Computed values

At the GGA-PBEsol level, CaSnS2 [P4/nmm] (started as Pmn21) shows a ρ<sub>calc</sub> of 3.985 g/cc, an average nearest-neighbor distance of 2.821 Å, a lattice parameter along the a axis of 4.029 Å, a length of lattice vector c of 11.44 Å and a shortest interatomic distance involving Sn of 2.849 Å. According to PET-MAD-S 1.6 (machine-learned potential), Ra<sub>2</sub>AuInO<sub>4</sub> [P4/mmm, no. 123] (+1.5% (110) biaxial strain, out-of-plane dimension fixed) (remark: without LO-TO splitting) has a top zone-centre optical mode of 551 cm⁻¹. According to GGA-PBEsol, YScIn<sub>2</sub>N<sub>4</sub> [I-4m2, no. 119] (+4.5% (001) biaxial strain, out-of-plane dimension fixed) has a total energy per atom referenced to zero strain of 52.40 meV atom⁻¹ and an average in-plane normal stress (+ tensile, − compressive) of 12.96 GPa. At the HSE12s level, Hf2WAu [P4/mmm] shows a C<sub>13</sub> of 121.0 GPa, a C<sub>33</sub> of 194.4 GPa, a C<sub>44</sub> of 60.59 GPa, a polycrystalline Poisson's ratio ν (Hill average) of 0.348, a longitudinal acoustic velocity (polycrystalline average) of 3.781 km/s and a polycrystalline transverse sound velocity of 1.826 km/s. According to DFT-LDA, FrYTe<sub>2</sub> [P6<sub>3</sub>/mmc, no. 194] has a hole eff. mass (directional harmonic avg.) of 0.392 mₑ, a shear modulus (VRH average) of 18.15 GPa, a Young's modulus E in the Hill approximation of 45.97 GPa, a C<sub>11</sub> of 49.93 GPa and a C<sub>12</sub> of 20.66 GPa. At the DFT-LDA level, NaZnSb [P6<sub>3</sub>/mmc, no. 194] shows a computed smallest direct gap of 0.664 eV. At the vdW-DF-cx level, cubic MgRbCl<sub>3</sub> shows an atomic volume of 25 Å³/atom. When MgRbCl3 (P63/mmc) is measured, the volume is 25.54 Å³/atom (diffraction). At the HSE06+D3(BJ) level, TiSnSe<sub>4</sub> [C2/m, no. 12] shows an atomic volume of 23 Å³/atom. According to HISS, Dy1 Ni2 O6 [P-31m] has a largest local spin magnetic moment μ<sub>spin</sub> of 5.481 μB. At the r²SCAN level, SrCa3Se8 [P2] (remark: doubtful) shows an electron effective mass of 0.17 mₑ. According to GGA-PBEsol, AgLi<sub>2</sub>PS<sub>4</sub> [I-42m, no. 121] ([100], [001] shear strain component = +2.25%) has a total energy per atom referenced to zero strain of 0.454 meV atom⁻¹ and a shear stress σ<sub>s</sub> of 0.336 GPa. At the HSE level, Sr<sub>3</sub>Ag<sub>2</sub>Cu<sub>2</sub>P<sub>4</sub> [P-3m1, no. 164] shows a lowest zone-center optical phonon frequency (negative if imaginary) of 27.12 cm⁻¹.